{"formula": "tetragonal YSc2Rh3", "sg": "P4/mmm", "xc": "r2SCAN meta-GGA", "formation energy [eV/atom]": -1.00}
{"formula": "orthorhombic InGaMgO4", "sg": "Imma", "xc": "r²SCAN+D4", "volume [Å³/atom]": 11.5}
{"formula": "Cd2Mg2SeTe3", "sg": "R3m", "xc": "r2SCAN meta-GGA", "lowest optical phonon at the zone centre (negative if imaginary) [cm⁻¹]": 27.39, "mean lattice thermal conductivity at 300 K [W/(m K)]": 5.280, "lattice thermal conductivity across the c axis at 300 K [W/(m K)]": 5.891, "mean lattice thermal conductivity at 300 K with a single isotope of each element [W/(m K)]": 5.422}
{"formula": "Zr4AgCu", "sg": "P4/mmm", "xc": "r2SCAN meta-GGA", "density [g/cm³]": 7.313, "mean distance to the nearest neighbour [Å]": 2.938, "lattice constant a [Å]": 3.242, "lattice constant c [Å]": 11.59, "mean distance from the Ag site to its 8 nearest neighbours [Å]": 3.024}
{"formula": "tetragonal Co2NiRu5", "sg": "I4/mmm", "xc": "r2SCAN meta-GGA", "formation energy [eV/atom]": 0.21}
{"formula": "orthorhombic Sc3As2S", "sg": "Immm", "xc": "DFT-LDA", "volume [Å³/atom]": 18.4}
{"formula": "hexagonal ScGaAlN3", "sg": "P6_3mc", "xc": "r2SCAN meta-GGA", "formation energy [eV/atom]": -1.31}
{"formula": "tetragonal BaCaGa", "sg": "I4mm", "xc": "DFT (PBEsol)", "lowest optical phonon at the zone centre (negative if imaginary) [cm⁻¹]": 81.68, "resistivity from phonons at 300 K (in the basal plane) [μΩ cm]": 33.32, "resistivity from phonons at 300 K (along c) [μΩ cm]": 65.19, "electron-phonon coupling constant λ": 0.397, "electrons' mean free path at 300 K [nm]": 5.319}
{"formula": "BiNbO4", "sg": "C2/c", "case": "+2% biaxial strain in the (001) plane, other dimensions held", "xc": "LC-ωPBE", "theoretical smallest direct gap [eV]": 9.018, "energy relative to the unstrained cell [meV/atom]": 10.44, "mean in-plane stress, positive in tension [GPa]": 6.097, "expt.": "unstrained BiNbO4 (P-1): band gap 3.36 eV (powder, diffuse reflectance)"}
{"formula": "hexagonal YIr3B2", "sg": "P6/mmm", "xc": "AM05+U", "volume [Å³/atom]": 13.2, "expt.": "YIr3B2 (C2/m): volume 13.18 Å³/atom (diffraction)"}
{"formula": "GeSi6C", "sg": "P3m1", "xc": "SG4", "volume [Å³/atom]": 17.6}
{"formula": "monoclinic SrPdAuSiGe", "sg": "C2", "xc": "DFT (PBEsol)", "density of states within about 0.4 eV of the Fermi level [states/eV per atom]": 0.446, "highest zone-centre vibration of the computed cell [cm⁻¹]": 307.7, "energy of mixing from SrPdAuSi2 and SrPdAuGe2 in the I-4m2 structure [meV/atom]": -1.163}
{"formula": "cubic CoNi7", "sg": "Fm-3m", "xc": "r2SCAN meta-GGA", "lowest optical phonon at the zone centre (negative if imaginary) [cm⁻¹]": 148.1}
{"formula": "SrNiCu2", "sg": "R-3m", "xc": "SevenNet-0 (machine-learned potential)", "remark": "without LO-TO splitting", "highest zone-center phonon frequency [cm-1]": 240}
{"formula": "trigonal LiI", "sg": "P-3m1", "case": "-1% uniaxial strain along [1-100]", "xc": "HSE06+D3", "volume [Å³/atom]": 32.4, "expt.": "unstrained LiI (Fm-3m): volume 27.00 Å³/atom (diffraction)"}
{"formula": "hexagonal Hf3NbN4", "sg": "P-6m2", "xc": "r2SCAN meta-GGA", "lattice constant a [Å]": 3.096, "lattice constant c [Å]": 10.95, "density [g/cm³]": 12.51, "mean distance to the nearest neighbour [Å]": 2.239}
{"formula": "hexagonal SrPt2Zn3", "sg": "P6/mmm", "xc": "mBEEF", "formation energy [eV/atom]": -0.65}
{"formula": "rhombohedral CaSb2S4", "sg": "R-3m", "xc": "r²SCAN+D3(BJ)", "mean electron effective mass [m_e]": 0.31}
{"formula": "HfNbPd", "sg": "P4/nmm", "xc": "DFT (PBEsol)", "Poisson's ratio (Hill average)": 0.343, "longitudinal speed of sound in a polycrystal [km/s]": 4.467, "transverse speed of sound in a polycrystal [km/s]": 2.185, "elastic Debye temperature [K]": 280.7}
{"formula": "CuNb2S5O", "sg": "P1", "xc": "PET-OMAD-S (machine-learned potential)", "remark": "without LO-TO splitting", "highest zone-center phonon frequency [cm-1]": 628}
{"formula": "B3N2P", "sg": "C222", "case": "at 3 GPa", "xc": "LAK", "theoretical smallest direct gap [eV]": 2.034}
{"formula": "cubic Cs2SrCdCl6", "sg": "Fm-3m", "case": "+0.8% biaxial strain in the (110) plane", "xc": "HSE06 hybrid DFT", "theoretical smallest direct gap [eV]": 5.507, "energy relative to the unstrained cell [meV/atom]": 0.345, "mean in-plane stress, positive in tension [GPa]": 0.331}
{"formula": "NaCaBN2", "sg": "I-4m2", "xc": "PBE0", "volume [Å³/atom]": 17.8}
{"formula": "cubic Rb2HfF6", "sg": "Fm-3m", "xc": "HSE06 hybrid DFT", "theoretical band gap [eV]": 9.16}
{"formula": "cubic CdCuSb", "sg": "F-43m", "xc": "rSCAN", "theoretical band gap [eV]": 0.00}
{"formula": "Ge2BiSbSe5", "sg": "Cm", "xc": "PET-MAD-S 1.6 (machine-learned potential)", "volume [Å³/atom]": 27.5}
{"formula": "cubic ScMnCo4", "sg": "F-43m", "xc": "r2SCAN meta-GGA", "density of states within about 0.2 eV of the Fermi level [states/eV per atom]": 0.943, "spin polarisation near the Fermi level [%]": -73.26, "largest spin moment on one atom [μB]": 3.850}
{"formula": "CdZn5STe3Se2", "sg": "Cm", "xc": "r2SCAN meta-GGA", "volume [Å³/atom]": 25.9}
{"formula": "spinel ZnGa2O4", "xc": "SCAN+rVV10", "volume [Å³/atom]": 10.3}
{"formula": "cubic MnNi7", "sg": "Fm-3m", "xc": "SevenNet-0 (machine-learned potential)", "lowest optical phonon at the zone centre (negative if imaginary) [cm⁻¹]": 141.5}
{"formula": "rhombohedral ScI3", "sg": "R-3", "case": "+3% biaxial strain in the (0001) plane, other dimensions held", "xc": "DFT-LDA", "lowest optical phonon at the zone centre (negative if imaginary) [cm⁻¹]": 41.71}
{"formula": "ZrHfRu2", "sg": "P4/mmm", "xc": "r²SCAN+SOC", "formation energy [eV/atom]": -0.80}